arsenic trichloride (R-3, #148), at 4 GPa by DSH => calculated smallest direct gap 5.529 eV
K2PbCl4 (C2/m) by PBEsol => bulk modulus 16 GPa
Sc5Ag4In (P4/mmm, #123), +0.75% biaxial strain in the (001) plane by TPSS => density of states within about 0.2 eV of the Fermi level 0.884 states/eV per atom
wurtzite mercury telluride (P63mc, #186) by Stillinger-Weber (force field) => energy relative to the P42/mnm structure -71.29 meV/atom
ordered Ba0.25Sr0.75O2 (Fmmm, #69), -2% uniaxial strain along [001] by PBEsol => calculated band gap 2.06 eV
Mn4Rh4CuIr3Si4 (P-43m, #215) by r2SCAN => density of states within about 0.4 eV of the Fermi level 0.307 states/eV per atom, spin polarisation near the Fermi level 41.82 %, largest spin moment on one atom 3.828 μB
PbMn2S6 (P-31m, #162) by LDA (remark: not the ground state) => density of states within about 0.2 eV of the Fermi level 0.650 states/eV per atom, spin polarisation near the Fermi level 31.19 %, largest spin moment on one atom 2.407 μB
ordered GaSe0.5S0.5 (R3m, #160), +1% biaxial strain in the (0001) plane by rev-vdW-DF2 (remark: without LO-TO splitting) => highest zone-center phonon frequency 320 cm⁻¹ [lab value: unstrained GaSe0.5S0.5 (alloy, layered hexagonal, P63/mmc): highest zone-centre phonon = 340 cm⁻¹ (Raman spectroscopy)]